When monoclinic BaMg2O3 (C2/m) is calculated with r2SCAN meta-GGA, the crystallographic density D_x is 4.12 g cm⁻³, the formation energy ΔE_cp relative to the most competing phases is 156 meV/atom and the atomisation energy per atom is 5.08 eV atom⁻¹.

We ran r2SCAN meta-GGA on EuGe2-type barium disilicide and found that its compression modulus is 55 GPa. Measurements on BaSi2 (Pnma) find a bulk modulus of 27.94 GPa (powder, high-pressure X-ray diffraction).

When the (001) surface of ThOs2Ge2 (I4/mmm) is calculated with r²SCAN+rVV10, the E_surf is 1.63 J/m^2.

When CaHgO2 (R-3m) is calculated with r²SCANh, of the electrons alone, at long wavelengths, the optical birefringence is 0.262 and the refr. index is 1.935.

When a (001) slab of tetragonal CsKTe (P4/nmm) is calculated with r²SCAN+rVV10, the E_surf is 0.20 J/m^2.

When Mg2SiO4 (Fd-3m) is calculated with HSE06 hybrid DFT, the theoretical lowest direct bandgap is 7.04 eV. Measurements on Mg2SiO4 (forsterite, Pnma) find a band gap of 8.8 eV.

We ran r2SCAN meta-GGA on a (112) slab of orthorhombic PtZnGe (Pnma) and found that its work function is 4.56 eV.

When Al3O3N (R-3m) is calculated with r2SCAN meta-GGA, the total magnetic moment per atom is 0.00 μ_B/atom.